Computed values

formula, space group, case, lab value, method, remark, result
Ni2AsSe2, -, "sheet, two layers, turned 180°, Se over Se", -, rev-vdW-DF2, -, density of states within about 0.2 eV of the Fermi level 0.576 states/eV per atom; binding energy of the two layers 0.322 J/m²
PbSn2S2Se, "Cmc2_1, No. 36", -, -, PBEsol, -, formation energy -0.47 eV/atom
Fe6RuIr, "P-3m1, No. 164", 2:2 superlattice, -, TM, doubtful: it includes the strain energy of another functional's geometry, formation energy 0.11 eV/atom
ZrO2, P42/nmc, -, volume 11.16 Å³/atom (diffraction), PBEsol, -, volume 11.1 Å³/atom
Ru2NiPt8Au, Pmm2, 1 + 1 superlattice, -, PET-OMat-S (machine-learned potential), -, shear modulus (Hill average) 47.56 GPa; Young's modulus (Hill average) 133.4 GPa; Poisson's ratio (Hill average) 0.403; longitudinal speed of sound in a polycrystal 3.984 km/s; transverse speed of sound in a polycrystal 1.609 km/s; elastic Debye temperature 219.0 K
YNi4In, F-43m, -, -, LDA, -, calculated band gap 0.00 eV
Co2CuAl2, "I4mm, No. 107", -, -, PET-OMat-S (machine-learned potential), -, bulk modulus 163 GPa
HfNbPt2Si2, "Pmn2_1, No. 31", -, -, GAM, -, density of states within about 0.4 eV of the Fermi level 0.472 states/eV per atom
LuTaS4, "P2/m, No. 10", -, -, HSE12s, -, calculated band gap 0.88 eV
Cr2TiTe4, "C2/m, No. 12", -, -, HSE06, -, largest spin moment on one atom 3.556 μB
AgCuAuBr4, I-4, -, -, PBEsol, -, formation energy -0.28 eV/atom
NbCu2Al, "P4/mmm, No. 123", -, -, MACE-MPA-0 (machine-learned potential), -, volume 13.9 Å³/atom
ordered TlKSe0.5S0.5, "P2_1/c, No. 14", 2:2 superlattice, -, r2SCAN, -, hole mass (harmonic mean over directions) 1.653 m_e
Ca2Pd2In, Immm, -, -, PBEsol, -, calculated band gap 0.00 eV
Eu2Ir3Pt, R-3m, -, -, r2SCAN, -, formation energy -0.74 eV/atom
In2Al2PNSb2, "P-4m2, No. 115", 2:2 superlattice, -, PBEsol, -, formation energy -0.03 eV/atom
Ti2TaMoCu2, "P2_1/m, No. 11", 2:2 superlattice, -, SevenNet-l3i5 (machine-learned potential), -, formation energy -0.16 eV/atom
SrCo2Ga, "Pmmn, No. 59", -, -, PBEsol, -, spin polarisation near the Fermi level -42.48 %; largest spin moment on one atom 1.231 μB
B2AsP, "P-4m2, No. 115", 4:4 superlattice, -, MGGAC, -, hole mass (harmonic mean over directions) 0.288 m_e; median energy of the optical transitions 6.770 eV
MnP-type PdGe, "Pnma, No. 62", -, -, HSE06, -, calculated band gap 0.00 eV
ordered MnFe2Si0.5Ge0.5, "P4/mmm, No. 123", 1:1 superlattice, -, r2SCAN, -, magnetic moment 1.83 μB/atom
β-cristobalite SiO2, I-42d, -, -, r2SCAN, doubtful: two programs disagree under PBEsol, hole mass (harmonic mean over directions) 3.235 m_e
WAs, "Pnma, No. 62", -, -, PET-OMat-S (machine-learned potential), -, formation energy 0.06 eV/atom
Ti2ZnCdMg4, P4/mmm, 1 + 1 superlattice, -, PBEsol, not the ground state; doubtful, formation energy 0.04 eV/atom